Calculated properties

According to PBE+D3(BJ), trigonal VHf₂S₆ (P3̄m1) has a volume of 19.8 Å³/atom.
According to PBE+D3(BJ), hexagonal tin ditelluride (SnTe₂) (P6₃mc) has a volume of 30.5 Å³/atom.
At the r2SCAN+D3(BJ) level, CuPt-ordered In₀.₅Ga₀.₅As (+4.5% (0001) biaxial strain) shows a volume of 27.0 Å³/atom.
At the DFT-PBE level, orthorhombic CoMoSiGe (Pmm2) shows a volume of 13.3 Å³/atom.
At the SCAN level, tetragonal silica (SiO₂) (I4₁/amd) shows a volume of 8.5 Å³/atom. In experiments on SiO2 (P3121), the volume is 12.62 Å³/atom (diffraction).
According to RPBE, MgMnF4 (Cmmm) (+3% uniaxial strain along [010]) has a volume of 13.2 Å³/atom.
At the DFT-PBEsol level, Tl-2201 (Tl-2201) (I4/mmm) (-0.5% [001] uniaxial strain) shows a volume of 15.6 Å³/atom. In experiments on unstrained Tl2Ba2CuO6 (Cmce), the volume is 15.87 Å³/atom (diffraction).
According to DFT-PBE, GaAlO3 (R-3) has a volume of 9.4 Å³/atom.
According to rev-vdW-DF2, trigonal ordered W₀.₅Mo₀.₅STe (P3m1) (+0.8% [11̄00] uniaxial strain) has a volume of 21.6 Å³/atom.
According to DFT-PBEsol, trigonal Zr₃CN₂ (P3̄m1) (-1.5% (112̄0) biaxial strain) has a volume of 11.9 Å³/atom.
At the MACE-MPA-0 (machine-learned potential) level, hexagonal rhenium diboride (P6₃/mmc) shows a volume of 9.3 Å³/atom. In experiments on it, the volume is 9.08 Å³/atom (diffraction).
According to DFT-PBEsol, rhombohedral ordered Hf₀.₅Zr₀.₅O₂ (R3̄m) has a volume of 10.7 Å³/atom.
According to SevenNet-l3i5 (machine-learned potential), hexagonal FeZrP (P6̄2m) has a volume of 14.2 Å³/atom.
At the DFT-PBEsol level, rhombohedral VMoTa₂C₄ (R3̄m) shows a volume of 10.3 Å³/atom.
At the PET-OMat-S (machine-learned potential) level, orthorhombic GaIn₂SbAs₂ (Imm2) shows a volume of 29.7 Å³/atom.
At the DFT-PBE level, orthorhombic V₆SmSi₆ (Cmcm) shows a volume of 14.8 Å³/atom.